[TPSS] CaZn (space group Pm3̄m, #221): electronic DOS in a window of about ±0.4 eV centered on the Fermi energy = 0.690 states/eV per atom
[WC] PdAu2In (space group P3m1), -2.25% uniaxial strain along [11-20] (remark: doubtful): strain energy per atom = -0.091 meV per atom
[PET-OMat-S (machine-learned potential)] Sc₄CoCu₂Ga (space group R3̄m, #166), +2.4% (101̄0) biaxial strain, out-of-plane dimension fixed: strain energy per atom = 12.12 meV per atom, average in-plane normal stress (+ tensile, − compressive) = 4.493 GPa
[r²SCAN+D3(BJ)] C₁₄H₁₀N₄O₄ (space group P1̄, #2): cell volume per atom = 10 Å3/atom; vs measured: volume = 10.53 Å³/atom (298 K, diffraction)
[SevenNet-0 (machine-learned potential)] Hf₅C₄O (space group Immm, #71): cell volume per atom = 12 Å3/atom
[DFT-PBEsol] Cu2SnSe2Te (space group Cmc21), at 0.5 GPa: a = 12.18 Å, unit-cell edge length b = 7.078 Å, unit-cell parameter c = 6.747 Å, crystal density = 6.068 g cm⁻³, average nearest-neighbor distance ⟨d_NN⟩ = 2.441 Å, Cu-site bond length averaged over the 4 nearest neighbours = 2.426 Å
[optPBE-vdW] MgCu2O3 (space group Pmmn), -1% uniaxial strain along [100] (remark: doubtful: the average over energy may be far from the value at the Fermi level itself, and can even change the other way): electronic DOS in a window of about ±0.4 eV centered on the Fermi energy = 0.386 states/eV per atom
[MACE-MPA-0 (machine-learned potential)] RbK5As2 (space group P3m1): cell volume per atom = 39 Å3/atom
[DFT (r2SCAN)] Ta₃CrW₂C₃ (space group P3m1, #156): crystal density = 14.54 g cm⁻³, average nearest-neighbor distance ⟨d_NN⟩ = 2.118 Å, a = 3.056 Å, unit-cell parameter c = 14.10 Å, Cr-site bond length averaged over the 3 nearest neighbours = 2.010 Å
[HISS] 1T-NbTe₂ (space group P3̄m1, #164), under uniaxial strain of -2.4% in the [112̄0] direction, other dimensions fixed: electronic DOS in a window of about ±0.2 eV centered on the Fermi energy = 0.475 states/eV per atom, average Fermi velocity = 6.086 10⁵ m/s
[DFT-PBEsol] SrTi3O7 (space group P21/m): hole effective mass (harmonic mean over directions) = 2.189 m₀
[AM05] MoPtCo (space group P2₁/m, #11): net magnetization = 0.2 μB per atom
[B3LYP] Zn3InAlSe6 (space group R3), +3% biaxial strain in the (0001) plane: calculated minimum direct energy gap = 2.382 eV, median of the optical transition energies = 6.450 eV
[Stillinger-Weber (force field)] Hg4SSeTe2 (space group Ama2): cell volume per atom = 30 Å3/atom
[GLLB-SC] Sr2AsBr (space group R-3m): hole effective mass (harmonic mean over directions) = 0.825 m₀
[DFT (r2SCAN)] Gadox (Gd₂O₂S): net magnetization = 2.8 μB per atom
[DFT (LDA)] Zr5W3 (space group P4/mmm), on the lattice of Ta5W3: electronic DOS in a window of about ±0.2 eV centered on the Fermi energy = 1.411 states/eV per atom
[DFT (r2SCAN)] Na₆CrFeSi₂C₂O₁₄ (space group Pm, #6), sheared by +0.75% between the [010] and [100] axes (remark: not the ground state): net magnetization = 0.3 μB per atom
[MACE-MPA-0 (machine-learned potential)] RuW₃Ni₂Ag₂Al₈ (space group Fmmm, #69), cell parameters taken from RuW₃Ni₂Cu₂Al₈: B_0 = 221 GPa
[GLLB-SC] ZnGa₂Se₄ (space group Fd3̄m, #227): calculated minimum direct energy gap = 1.229 eV; vs measured: ZnGa2Se4 (defective stannite, I-42m): band gap = 2.44 eV (single crystal, 0 K, temperature-dependent optical absorption)
[DFT-PBEsol] FeZnGe₂O₆ (space group R3, #146): net magnetization = 0.4 μB per atom
[DFT (LDA)] ordered Mg₀.₈Zn₀.₂S (space group R3m, #160), uniaxially strained by +1.5% along [112̄0]: electron effective mass = 0.23 m₀
[r²SCAN+D3(BJ)] TaIr₃ (space group I4/mmm, #139): electronic DOS in a window of about ±0.2 eV centered on the Fermi energy = 0.505 states/eV per atom, relative energy vs. the Pm3̄m polymorph = 80.37 meV per atom
[PBE0-1/3] ordered CrBr₃.₅Cl₀.₅ (space group Cm, #8): net magnetization = 0.4 μB per atom
[DFT-PBEsol] Cs₅CoSeO₂ (space group P4/mmm, #123): electron effective mass = 0.57 m₀
[DFT-PBEsol] MgCd₂WN₄ (space group I4̄2m, #121): cell volume per atom = 14 Å3/atom
[PET-OMat-S (machine-learned potential)] Li₇Cu (space group C2/m, #12): cell volume per atom = 18 Å3/atom
[B1WC] ZrSiS₄ (space group I4₁/amd, #141): calculated minimum direct energy gap = 2.754 eV
[HLE16] RhSeSO₈ (space group Cm, #8): net magnetization = 0.1 μB per atom
[DFT-PBEsol] Au₇Ge (space group Fm3̄m, #225): B_0 = 157 GPa
[hybrid DFT (HSE06)] Pb₂Hf₂ZrO₈ (space group C2/m, #12): calculated minimum direct energy gap = 4.779 eV, median of the optical transition energies = 8.414 eV
[EAM (force field)] CoAg (space group P4/nmm): G_Hill = 45.99 GPa, aggregate Young's modulus Y (VRH) = 123.9 GPa, C11 = 209.4 GPa, C12 = 82.16 GPa, C13 = 121.9 GPa, C33 = 151.0 GPa